First-principles data

According to HSE06, rhombohedral Ta5TiGe3 (R3, no. 146) ((0001)-plane biaxial strain: +1.6%) has a volume per atom of 18.1 Å3/atom.

At the HSE06@PBE level, Mg2Cd3ZnS6 (P2/m) (-1% uniaxial strain along [001]) shows a calculated minimum direct energy gap of 1.859 eV.

At the DD-RSH-CAM level, C2H6Mg (P21/c) shows a calculated minimum direct energy gap of 6.537 eV.

At the mBEEF level, monoclinic VW2S3Se3 (Cm, no. 8) (+3% biaxial (100) strain at constant perpendicular cell length) shows a calculated E_g of 0.00 eV.

According to r²SCAN, tetragonal NiCo3 (P4/mmm, no. 123) has a magnetic moment of 1.56 Bohr magnetons per atom.

According to PBEsol, cubic Ir3Ru (Pm-3m, no. 221) (cell parameters taken from ZrIr3) has an average DOS within approximately ±0.2 eV of the Fermi level of 1.098 states/eV per atom and a Fermi-surface average of v_F of 5.877 10⁵ m/s.

According to r2SCAN+D3(BJ)+SOC, tetragonal Ag3Au4Pd (I4/mmm, no. 139) (+2.4% biaxial (001) strain at constant perpendicular cell length) has an average DOS within approximately ±0.2 eV of the Fermi level of 0.302 states/eV per atom, a strain-induced change in total energy of 17.32 meV per atom and an average in-plane stress (tensile positive) of 6.465 GPa.

At the MACE-MPA-0 (machine-learned potential) level, orthorhombic PbZr2La (Cmcm, no. 63) shows a modulus of rigidity (Hill average) of 21.95 GPa, a Young's modulus (Voigt–Reuss–Hill average) of 58.93 GPa, an isotropic Poisson ratio (VRH) of 0.342, a speed of sound (longitudinal, polycrystalline) of 3.440 km s⁻¹, a polycrystalline transverse sound velocity of 1.685 km s⁻¹ and a θ_D from elastic constants of 184.7 K.

At the SCAN0 level, SnGeO4 (I-4) shows a calculated minimum direct energy gap of 5.959 eV.

When GaNi2Ti (Fm-3m) is measured, the volume is 12.71 Å³/atom (diffraction). According to PBEsol, tetragonal GaNi2Ti (P4/mmm, no. 123) has a volume per atom of 12.6 Å3/atom.

Experimentally, Fe3Ge (P63/mmc) has a volume of 12.21 Å³/atom (diffraction). At the WC level, D03 Fe3Ge shows a volume per atom of 11.1 Å3/atom.

According to HSE06, GePoTe (P21/m) has a calculated E_g of 0.00 eV.

At the mTASK level, monoclinic WMg3N4 (C2/m, no. 12) (+1% biaxial (001) strain at constant perpendicular cell length) shows a direction-averaged hole mass m_h (harmonic mean) of 0.861 m_e.

According to PET-MAD-S 1.6 (machine-learned potential), orthorhombic W7Ta (Immm, no. 71) has a bulk modulus B of 222 GPa.

At the rVV10 level, orthorhombic C3H3IO2 (Cmce, no. 64) (at 2 GPa) shows a direction-averaged hole mass m_h (harmonic mean) of 2.151 m_e.

According to PET-MAD-S 1.6 (machine-learned potential), In4AlP2Sb3 (Imm2) (remark: without LO-TO splitting) has a highest phonon wavenumber at q = 0 (without LO–TO splitting) of 354 cm^-1.